Calculated properties

r2SCAN gives ordered Al2Sn0.5Si0.5Se (space group I-4) a heat of formation of -0.3 eV per atom. r2SCAN predicts that CaCuO2 (space group P4/mmm) (+2% biaxial strain in the (100) plane) has a lowest zone-center optical phonon frequency (negative if imaginary) of 103.3 1/cm. PET-OMat-S (machine-learned potential) gives CsAlC2O6 (space group R-3) a K_0 of 59 GPa. In the lab, unstrained TaN (P-62m) shows a volume of 11.34 Å³/atom (diffraction). HISS+SOC predicts that TaN (space group P-62m) (-0.8% biaxial strain in the (0001) plane) has an average volume per atom of 11 Å^3/atom. LDA predicts that ordered Mg0.5Hg0.25Zn0.25Te (space group Pmm2) (+1.6% biaxial strain in the (100) plane) has a strain energy per atom of 3.744 meV per atom and a mean in-plane stress σ_∥ (positive = tensile) of 1.169 GPa. HISS predicts that FePd2Cu (space group P4/mmm) (+0.75% uniaxial strain along [001]) (remark: doubtful: it relaxed to a cell whose proportions differ from the given one's by over 8%) has an average volume per atom of 14 Å^3/atom. WC predicts that CuSc2AsS2 (space group I-4m2) has an average volume per atom of 23 Å^3/atom. HSE06+D3 predicts that VSeBr (space group P2_1/m) (at 2 GPa) has an average volume per atom of 22 Å^3/atom. PBEsol gives Ir2NiPt2 (space group R-3m) a DOS within ~0.2 eV of E_F of 1.384 states/eV per atom, a spin polarization near the Fermi level of -19.13 %, a Voigt–Reuss–Hill shear modulus of 141.3 GPa, an aggregate Young's modulus Y (VRH) of 367.2 GPa, a single-crystal elastic constant C11 of 530.8 GPa and a single-crystal elastic constant C12 of 220.8 GPa. LDA predicts that ScAl2N3 (space group Immm) (remark: doubtful: it includes the strain energy of another functional's geometry) has a heat of formation of -2.0 eV per atom. PET-OMAD-S (machine-learned potential) predicts that cubic BaMoO3 (-3% uniaxial strain along [111]) has a strain energy per atom of 7.638 meV per atom and a uniaxial stress σ (positive in tension) of -6.247 GPa. HSE06 gives HfAgZn2 (space group F-43m) a DOS within ~0.2 eV of E_F of 0.303 states/eV per atom, a Fermi-surface average of v_F of 8.118 10⁵ m/s, a Voigt–Reuss–Hill shear modulus of 30.45 GPa, an aggregate Young's modulus Y (VRH) of 83.63 GPa, a single-crystal elastic constant C11 of 127.3 GPa and a single-crystal elastic constant C12 of 101.5 GPa. MACE-MPA-0 (machine-learned potential) gives Sr2Y2AgAuSe6 (space group Amm2) an average volume per atom of 26 Å^3/atom. PBEsol gives WPt2Al (space group P4/mmm) (on the lattice of WRh2Al) a DOS within ~0.2 eV of E_F of 0.698 states/eV per atom and a Fermi-surface average of v_F of 4.040 10⁵ m/s. MACE-MPA-0 (machine-learned potential) gives Hf4P (space group Pm-3m) a longitudinal sound speed in the polycrystalline material of 4.388 km/s, a transverse sound velocity v_t of the polycrystalline aggregate of 2.238 km/s and a Debye temperature Θ_D from the average sound velocity of 265.9 K. r2SCAN+D3(BJ)-ATM predicts that B6AsP3Sb2 (space group P1) (remark: doubtful: it includes the strain energy of another functional's geometry) has an alloy formation enthalpy from the Imm2 parent compounds B3As2Sb and B3P2Sb of 2.965 meV per atom.